DFT results

| compound | space group | case | functional | remark | result | experimental value |
|---|---|---|---|---|---|---|
| CuAu-type MnRh | - | - | PBEsol | without LO-TO splitting | highest zone-center phonon 233 cm⁻¹ | - |
| TiTa2W3 | P-3m1 | - | EAM (force field) | - | shear modulus (Hill average) 94.72 GPa; Young's modulus (Hill average) 247.2 GPa; elastic constant C11 356.9 GPa; elastic constant C12 151.9 GPa; elastic constant C13 131.8 GPa; elastic constant C33 354.2 GPa | - |
| In3Al2AsSb4 | R3m | at 0.5 gigapascals | HSE06 | - | calculated band gap 0.3 eV | - |
| SrPtO3 | Cmcm | - | r2SCAN | - | volume 13 Å³ per atom | - |
| RbKNaP | P63mc | - | r2SCAN | - | formation energy -0.4 eV per atom | - |
| Cd3Se2Te | Imm2 | - | PBEsol | - | volume 30 Å³ per atom | - |
| Ca3AuAl3Ge2 | P-62m | - | r2SCAN | doubtful | phonon-limited resistivity at 300 K 48 μΩ cm | - |
| VRu | P4/mmm | - | PBEsol | - | formation energy -0.2 eV per atom | - |
| Sr3As2 | P-3m1 | - | PBEsol | - | lattice constant a 5.206 Å; lattice constant c 6.721 Å; density 4.343 g/cm³; mean distance to the nearest neighbour 3.130 Å; mean distance from As to its 8 nearest neighbours 3.245 Å | - |
| SiC | I212121 | - | r2SCAN | - | volume 11 Å³ per atom | SiC (R3m): volume = 10.36 Å³/atom (diffraction) |
| Zn3Ag5Al4 | Cm | - | PBEsol | - | volume 16 Å³ per atom | - |
| Ni2In-type CaF2 | - | - | PBEsol | - | calculated band gap 6.0 eV | CaF2 (fluorite, Fm-3m): band gap = 12.0 eV |
| BiSbGeO5 | Cm | - | WC | doubtful: it includes the strain energy of another functional's geometry | formation energy -1.4 eV per atom | - |
| CuInGeS4 | I-4 | under biaxial strain of +2% in the (100) plane | HSE06 | - | calculated smallest direct gap 2.252 eV | - |
| BaZnSi | P-6m2 | - | r²SCAN+D3(BJ) | - | volume 26 Å³ per atom | BaZnSi (P63/mmc): volume = 26.90 Å³/atom (diffraction) |
| K2SeO4 | I4/mmm | - | TM | - | volume 14 Å³ per atom | K2SeO4 (Pnma): volume = 17.19 Å³/atom (diffraction) |